Simulation summary

According to HSE06, MgCdB4H16 (space group Cmm2) has a theoretical E_g (direct) of 5.816 eV.
At the r²SCAN level, NiCo2Se4 (space group Fd-3m, cubic) shows a ΔH_f of -0.37 eV atom⁻¹.
According to HSE06@PBE, a sheet of BiSbSe3 has a theoretical band gap E_g of 1.04 eV.
At the PBE level, TiNbAl6 (space group C2/m, monoclinic) shows a ΔH_f of -0.42 eV atom⁻¹.
According to PBE, wurtzite copper monoiodide (uniaxial [0001] strain of +1%) (remark: doubtful) has an average high-frequency dielectric constant of 6.181 and a static refractive index n(0) averaged over directions of 2.486. In the lab, unstrained CuI (F-43m) shows a refractive index of 2.346 (at 589 nm, 298 K). In the lab, unstrained CuI (zincblende, F-43m) shows an electronic permittivity of 5.5.
According to r2SCANh, titanium orthosilicate (space group P2, monoclinic) (+3.6% biaxial strain parallel to (001)) has a theoretical band gap E_g of 4.93 eV.
At the LAK level, TiWCr2C2 (space group P4mm, tetragonal) (uniaxial [110] strain of +1.5%) shows a density of electronic states g(E) within roughly 0.2 eV on either side of the Fermi level of 0.552 states/eV per atom.
At the LDA level, MgZnHf2O6 (space group R3, rhombohedral) shows a cell volume per atom of 11.1 Å³/atom.
At the MACE-MPA-0+D3(BJ) (machine-learned potential) level, YGaN2 (space group I41/amd, tetragonal) (fixed YInN2 cell) (remark: without LO-TO splitting) shows a highest-frequency Γ mode without LO–TO splitting of 414 cm-1.
According to PBE, Ga6P5As (space group P3m1, trigonal) (+1% biaxial strain parallel to (0001)) has a cell volume per atom of 21.7 Å³/atom.
According to PBE, a sheet of GaS has a frequency of the lowest Γ-point optical mode (negative values denote imaginary frequencies) of 68.56 cm-1.
At the LDA level, BaAl4 (space group I4/mmm, tetragonal) (at 2 GPa) shows a density of electronic states g(E) within roughly 0.2 eV on either side of the Fermi level of 0.268 states/eV per atom.
At the PBEsol level, Sr2Mn2ZnAs3 (space group I4mm) (remark: not the ground state) shows a cell volume per atom of 21.5 Å³/atom.
According to r²SCAN, a sheet of SnPtSe4 (-1.5% biaxial strain in its plane) has a theoretical E_g (direct) of 1.454 eV.
At the PBE level, LaPb2NbO6 (space group P4/mmm, tetragonal) shows a cell volume per atom of 16.6 Å³/atom.
According to SevenNet-l3i5 (machine-learned potential), ScPb2TaO6 (space group Amm2) (remark: without LO-TO splitting) has a highest-frequency Γ mode without LO–TO splitting of 709 cm-1. In the lab, ScPb2TaO6 (Fm-3m) shows a highest zone-centre phonon of 830 cm⁻¹ (Raman scattering).
According to LAK, HfWNb2Si4 (space group Pm, monoclinic) has a density of electronic states g(E) within roughly 0.2 eV on either side of the Fermi level of 0.465 states/eV per atom.
According to PBE, Co4S5F3 (space group Imm2, orthorhombic) has a net magnetic moment μ of 0.46 μB/atom.
According to GFN1-xTB (tight binding), SnSi3 (space group P-3m1, trigonal) has a cell volume per atom of 24.1 Å³/atom.
At the r²SCAN level, TiBiFe2O6 (space group R3, rhombohedral) shows a net magnetic moment μ of 0.00 μB/atom.
According to r²SCAN, chalcopyrite zinc germanium diarsenide has a G_H of 44.63 GPa, a Young's modulus E in the Hill approximation of 110.7 GPa, a stiffness matrix element C11 of 112.1 GPa, a stiffness matrix element C12 of 49.95 GPa and a stiffness matrix element C13 of 50.90 GPa.
According to PBE, CuO2 (space group Fd-3m) (+2% biaxial strain in the (001) plane, other dimensions held) has a net magnetic moment μ of 0.33 μB/atom.
According to CHGNet 0.3.0 (machine-learned potential), wurtzite aluminium antimonide has a G_H of 7.98 GPa, a Young's modulus E in the Hill approximation of 22.69 GPa, a stiffness matrix element C11 of 65.73 GPa, a stiffness matrix element C12 of 37.54 GPa, a stiffness matrix element C13 of 38.22 GPa and a stiffness matrix element C33 of 74.99 GPa. Measurements on AlSb (F-43m) find a shear modulus of 32.5 GPa (isotropic average). Measurements on AlSb (zincblende, F-43m) find a Young's modulus of 79.4 GPa (isotropic polycrystal average).
At the MACE-MPA-0 (machine-learned potential) level, WC-type tantalum(III) nitride ((0001) in-plane biaxial strain of -3%, no out-of-plane cell relaxation) shows a strain energy per atom of 64.44 meV/atom and a ⟨σ_∥⟩ (tension positive) of -34.41 GPa.
According to PET-OMAD-S (machine-learned potential), TiRh (space group R-3m) has an energy relative to the P-6m2 phase of -38.64 meV/atom.
At the r²SCAN level, Ni3Ag3Sn2 (space group Pm) shows a density of electronic states g(E) within roughly 0.2 eV on either side of the Fermi level of 0.499 states/eV per atom.
According to PBE, a sheet of Ta2Se3S has an average nearest-neighbor distance of 2.538 Å, a height difference Δz between the highest and lowest atoms of 3.414 Å, a cell length a of 3.438 Å, a lattice constant b of 5.968 Å and a Ta-site bond length averaged over the 6 nearest neighbours of 2.582 Å.
At the MACE-MPA-0 (machine-learned potential) level, lead zirconate titanate 50/50 (space group Pmm2, orthorhombic) (+1% biaxial strain parallel to (010)) (remark: doubtful: it relaxed to a cell whose proportions differ from the given one's by over 8%) shows a strain energy per atom of 1.041 meV/atom and a ⟨σ_∥⟩ (tension positive) of 1.101 GPa.
According to PET-MAD-S 1.6 (machine-learned potential), La2TiO5 (space group Pnma, orthorhombic) (-1% biaxial strain parallel to (001)) has a cell volume per atom of 15.4 Å³/atom. As measured, unstrained La2TiO5 (Pnma) has a volume of 15.32 Å³/atom (diffraction).
According to LDA, ScAl5N6 (space group R3, rhombohedral) (+3% biaxial strain parallel to (11-20)) has a cell length a of 5.595 Å, a length of lattice vector c of 15.23 Å, a D_calc of 3.274 g cm⁻³, an average nearest-neighbor distance of 1.908 Å, a minimum first-shell distance around N of 1.872 Å and a longest N–neighbour distance in the first coordination sphere of 2.081 Å.
At the GLLB-SC level, B1 magnesium monosulfide shows a reciprocal of the direction-averaged inverse hole effective mass of 0.578 m₀.
According to PBEsol, rock-salt titanium(IV) carbide (+2% biaxial strain parallel to (111)) (remark: without LO-TO splitting) has a highest-frequency Γ mode without LO–TO splitting of 523 cm-1.